Simulation summary

SevenNet-l3i5 (machine-learned potential) run on corundum-type Ti₂O₃ finished: atomic volume = 11 Å³/atom; vs observed: volume 10.44 Å³/atom (diffraction)
PET-OMat-S (machine-learned potential) run on zirconium ruthenium carbide (ZrRu₃C) (Pm3̄m, #221) finished: arithmetic mean of the Voigt and Reuss shear moduli = 162.9 GPa, VRH-averaged elastic modulus E = 401.2 GPa, C11 = 474.8 GPa, C12 = 136.2 GPa, C44 = 158.8 GPa, νH = 0.232
GGA-PBEsol run on SnSiO₄ (P6̄m2, #187), at the lattice parameters of GeSiO₄ (remark: doubtful) finished: hole conductivity effective mass (directional harmonic mean) = 6.429 m0
GGA-PBEsol run on K6Si2O7 (P21/c) finished: average electron effective mass = 0.47 m0
GGA-PBEsol run on yttrium scandium indium nitride (YSc₄In₂N₇) (Cm, #8) finished: ΔHf = -1.4 eV per atom
GGA-PBEsol run on calcium nickel tungsten oxide (Ca₂NiWO₆) (Fm3̄m, #225) finished: ΔHf = -2.3 eV per atom
GGA-PBE run on hexagonal ZnS finished: unit cell dimension a = 3.845 Å, c lattice constant = 6.305 Å, theoretical density = 4.010 g cm⁻³, average nearest-neighbor distance ⟨dNN⟩ = 2.357 Å; vs observed: a = 3.81, c = 6.26 Å (α, 300 K), density 4.09 g/cm³ (wurtzite 2H, X-ray density)
SCAN run on aluminum niobium oxide (AlNbO₄) (P4̄m2, #115) (remark: doubtful: it includes the strain energy of another functional's geometry) finished: ΔHf = -2.9 eV per atom
PBE+D3(BJ) run on SbNbC₂ (P6₃mc, #186), at 1 GPa (remark: doubtful: the gap is so narrow that the bands may be inverted) finished: hole conductivity effective mass (directional harmonic mean) = 0.399 m0
GGA-PBEsol run on fluorite-type CoSi₂ (Fm3̄m, #225) finished: density of states N(E) averaged over approximately EF ± 0.2 eV = 0.349 states/eV per atom, mean magnitude of the group velocity on the Fermi surface = 7.438 10⁵ m/s
GGA-PBE run on Te₂Nb₂O₉ (Fdd2, #43) finished: hole conductivity effective mass (directional harmonic mean) = 1.473 m0
PBE+D3(BJ) run on tin platinum sulfide (SnPtS₄) (C2/m, #12), ε_[001] = +1.5%, uniaxial finished: unit cell dimension a = 12.92 Å, cell length b = 3.596 Å, c lattice constant = 12.63 Å, theoretical density = 5.848 g cm⁻³, average nearest-neighbor distance ⟨dNN⟩ = 2.455 Å, distance from tin to the closest atom in its first coordination shell = 2.566 Å
r²SCAN run on W₃Ta₂Ge₂Si₈ (Fmm2, #42), (001) in-plane biaxial strain of +3%, no out-of-plane cell relaxation finished: theoretical Eg = 0.0 eV
DFT-LDA run on Pb₂SeTe (R3̄m, #166) finished: C33 = 75.29 GPa, C44 = 50.06 GPa, νH = 0.263, longitudinal acoustic velocity (polycrystalline average) = 3.327 km s⁻¹, transverse acoustic velocity vT in polycrystalline form = 1.887 km s⁻¹, Debye temperature from elastic constants = 200.3 K
PET-OMAD-S (machine-learned potential) run on C15 Ni₂Sc, (001) plane strained biaxially by -0.5% finished: elastic strain energy = 0.443 meV atom⁻¹, mean in-plane stress (negative in compression) = -1.090 GPa
r²SCAN+rVV10 run on Sn₂TiS₄Se₂ (P3̄m1, #164) (remark: doubtful: it includes the strain energy of another functional's geometry) finished: ΔHf = -0.8 eV per atom
r²SCAN+rVV10 run on AlBNSb (Pmm2, #25) finished: density of states N(E) averaged over approximately EF ± 0.2 eV = 0.225 states/eV per atom
PBE+rVV10L run on Bi₃Te₂Se (P3̄m1, #164) (remark: doubtful: it includes the strain energy of another functional's geometry) finished: ΔHf = -0.2 eV per atom
GGA-PBE run on GaHgS₂Cl (P2/m, #10) finished: theoretical density = 4.913 g cm⁻³, average nearest-neighbor distance ⟨dNN⟩ = 2.526 Å, cell length b = 3.549 Å, ⟨d⟩ from the Hg site to its 6 NNs = 2.841 Å
PBE+U run on sodium titanium manganese fluoride (Na₆TiMn₂F₁₈) (P3̄m1, #164) finished: atomic volume = 14 Å³/atom
PBE0 run on 1T-SnSSe finished: theoretical Eg = 2.1 eV; vs observed: SnSSe (alloy, P-3m1): band gap 1.59 eV (nanostructure, diffuse reflectance)
GGA-PBE run on Er-Co-Ga compound Er₆Co₂Ga (Immm, #71) finished: unit cell dimension a = 9.148 Å, cell length b = 9.429 Å, c lattice constant = 9.755 Å
MACE-MPA-0+D3(BJ) (machine-learned potential) run on MoWSe₂Te₂ (P6̄m2, #187) finished: K0 = 42 GPa
revPBE run on SnCsClI₂ (Pmmm, #47), ε_[010] = -1.5%, uniaxial finished: hole conductivity effective mass (directional harmonic mean) = 0.431 m0, elastic strain energy = 1.389 meV atom⁻¹, uniaxial stress σ (positive in tension) = -0.622 GPa